r2SCAN meta-GGA predicts that the Li-Nd-Tl compound Li2NdTl (Fm-3m, cubic) has an E_form of -0.34 eV/atom. r²SCAN+rVV10 gives Cs4BiSbCl12 (R3m) an E_form of -1.71 eV/atom. r2SCAN meta-GGA gives strontium iron oxide (Sr2Fe2O5) (Pmmm, orthorhombic) an E_form of -2.32 eV/atom. As measured, Sr2Fe2O5 (Ima2) has a formation enthalpy of -509.6 kcal/mol (298 K). r²SCAN+U+rVV10 gives aluminum molybdenum oxide (AlMoO3) (R-3, rhombohedral) an E_form of -2.66 eV/atom. r2SCAN meta-GGA predicts that Ca(OH)2·H2O (Pm, monoclinic) has an E_form of -1.62 eV/atom. HSE06+D3 gives lithium niobium sulfide (LiNbS2) (P63/mmc, hexagonal) an E_form of -1.59 eV/atom. r2SCAN meta-GGA predicts that gadolinium platinum germanide (Gd2PtGe) (Amm2, orthorhombic) has an E_form of -1.10 eV/atom. r²SCAN+rVV10 gives BrF2 (P1) an E_form of -0.81 eV/atom. r2SCAN meta-GGA predicts that RbNaSi2H6 (R-3, rhombohedral) has an E_form of -0.11 eV/atom. r2SCAN meta-GGA gives type-I clathrate Ba4Ni3Ge20 an E_form of -0.32 eV/atom. r2SCAN meta-GGA predicts that Na2Dy2O(PO4)2 (I-42m, tetragonal) has an E_form of -2.92 eV/atom. r2SCAN meta-GGA gives rubidium silver selenide (Rb5AgSe3) (P63/mmc, hexagonal) an E_form of -1.08 eV/atom. r2SCAN meta-GGA predicts that copper nickel oxide (CuNi2O3) (I4/mmm, tetragonal) has an E_form of -0.95 eV/atom. r²SCAN+rVV10 predicts that BaGeN2 (I-42d) has an E_form of -0.71 eV/atom. r2SCAN meta-GGA predicts that the Ba-Sr-Zn compound Ba9Sr40Zn26 (P2/m, monoclinic) has an E_form of -0.13 eV/atom. DFT (PBEsol) predicts that lithium strontium vanadium oxide (LiSrVO4) (I-4, tetragonal) has an E_form of -2.70 eV/atom. r2SCAN meta-GGA gives Hf2Nb7B2C9 (Cmmm, orthorhombic) (nonmagnetic calculation) an E_form of -0.63 eV/atom. r²SCAN+rVV10 predicts that Sc2InCl5F2 (C2/m, monoclinic) has an E_form of -2.67 eV/atom. DFT (PBE) predicts that calcium magnesium scandium oxide (CaMgSc4O8) (F-43m, cubic) has an E_form of -3.32 eV/atom. r²SCAN+rVV10 gives O3-NaRhO2 an E_form of -1.39 eV/atom. r²SCAN+rVV10 gives Ca2Y2Sb2O (I4/mmm, tetragonal) an E_form of -1.71 eV/atom. r2SCAN meta-GGA predicts that bismuth scandium oxide (BiScO3) (R3c, rhombohedral) has an E_form of -2.54 eV/atom. r²SCAN+U predicts that manganese tungsten molybdenum oxide (Mn2WMoO6) (P1, triclinic) has an E_form of -2.03 eV/atom. r2SCAN meta-GGA gives Mg4MnS5 (I4/mmm) an E_form of -1.55 eV/atom. r²SCAN+U+rVV10 predicts that langbeinite-type K2Mn2(SO4)3 has an E_form of -1.95 eV/atom. r2SCAN meta-GGA gives lanthanum ruthenium boride (LaRu2B2) (Fddd, orthorhombic) (nonmagnetic calculation) an E_form of -0.59 eV/atom. r2SCAN meta-GGA predicts that Ba3SrTi2Re2O12 (P4/mmm, tetragonal) has an E_form of -2.87 eV/atom. r2SCAN meta-GGA predicts that cesium yttrium zinc selenide (CsYZn3Se5) (R3m, rhombohedral) has an E_form of -1.29 eV/atom. r2SCAN meta-GGA gives CsCl-type YZn an E_form of -0.39 eV/atom. Experiment gives it a formation enthalpy of -89.79 kJ/mol, or -0.4653 eV/atom (powder, 298 K, zinc vapour pressure by dew point). r²SCAN+rVV10 gives copper titanium bromide (CuTiBr6) (P-421m, tetragonal) an E_form of -0.94 eV/atom. r2SCAN meta-GGA predicts that the Ba-Pt-Au compound BaPt4Au (Cmmm, orthorhombic) has an E_form of -0.53 eV/atom. r²SCAN+U gives Cs2V2HF5 (Amm2, orthorhombic) an E_form of -2.57 eV/atom.